Q: What does r²SCAN give for TiCrRu5Ir in Amm2 (under 12 GPa)?
A: The longest Cr bond length in the first coordination shell is 2.716 Å and the ΔV/V0 is -3.718 %.

Q: What does PET-OMat-S+D3(BJ) (machine-learned potential) give for Ga5P2Sb3 in I-4m2?
A: The C44 is 43.90 GPa, the polycrystalline Poisson's ratio ν (Hill average) is 0.260, the Vickers hardness HV from an empirical formula is 5.147 GPa, the longitudinal acoustic velocity (polycrystalline average) is 4.527 km/s, the speed of sound (shear waves, polycrystal) is 2.579 km/s and the Debye characteristic temperature from elastic data is 291.3 K.

Q: What does PET-MAD-S 1.6+D3(BJ) (machine-learned potential) give for AgCuHgGeSe4 in I-4 (+0.5% biaxial strain in the (100) plane)?
A: The wavenumber of the lowest-lying optical phonon at the Brillouin zone centre (negative if imaginary) is 18.56 cm^-1.

Task: estimate the PET-MAD-S 1.6 (machine-learned potential) result for Mg2PtZn in P4/mmm (remark: without LO-TO splitting).
Answer: highest optical phonon frequency at Γ 330 cm^-1

When Ta2O5 (Pmmm) at ambient pressure is measured, the volume is 12.73 Å³/atom (diffraction).
Task: estimate the PET-OMAD-S (machine-learned potential) result for tantalum pentoxide (Ta2O5) in C2/m (under 9 GPa).
Answer: V/N 13 Å³/atom

Q: What does HSE06 give for MgLaNi2P2 in P-3m1 (-1% biaxial strain parallel to (11-20)) (remark: without LO-TO splitting)?
A: The highest optical phonon frequency at Γ is 335 cm^-1.

When Ga2O3 (β, C2/m) at ambient pressure is measured, the thermal conductivity is 21 W/(m K).
Q: What does PET-OMat-S (machine-learned potential) give for β-gallium oxide (under 10 GPa)?
A: The directionally averaged lattice thermal conductivity κL at 300 K is 18.57 W/(m·K) and the mean phonon thermal conductivity κph at 300 K, excluding phonon-isotope scattering is 18.81 W/(m·K).

Q: What does PET-MAD-S 1.6+D3(BJ) (machine-learned potential) give for Al4S4TeSe in Cm?
A: The Voigt–Reuss–Hill shear modulus is 20.39 GPa, the Hill Young's modulus EH is 50.66 GPa, the Γ-point frequency of the computational cell's topmost phonon branch is 495.2 cm^-1, the formation energy referenced to the C2/m phases of Al2S2Se and Al2S2Te is 4.231 meV atom⁻¹ and the polycrystalline Poisson's ratio ν (Hill average) is 0.242.

Measurements on unstrained MnPd (CuAuI type, P4/mmm) find an ordered moment of 4.4 μB (for Mn, 298 K, neutron diffraction).
Q: What does PBEsol give for L10 MnPd (uniaxial strain ∥ [110]: -1.5%)?
A: The mean density of states in a window of roughly ±0.4 eV centred on EF is 0.552 states/eV per atom, the Γ-point frequency of the computational cell's topmost phonon branch is 225.7 cm^-1, the largest local spin magnetic moment μ_spin is 3.830 Bohr magnetons, the E_strain is 1.863 meV atom⁻¹ and the uniaxial tensile stress (negative in compression) is -2.568 GPa.

Task: estimate the EAM (force field) result for Ta2WMo in F-43m.
Answer: Voigt–Reuss–Hill shear modulus 98.92 GPa, Hill Young's modulus EH 260.4 GPa, C11 347.9 GPa, C12 180.2 GPa, C44 110.5 GPa and polycrystalline Poisson's ratio ν (Hill average) 0.316

Q: What does HSE06 give for NbW3Si8 in Pmmm (remark: without LO-TO splitting)?
A: The highest optical phonon frequency at Γ is 450 cm^-1.

Task: estimate the GFN1-xTB (tight binding) result for Sn2Ge4SiC in Fmm2.
Answer: V/N 22 Å³/atom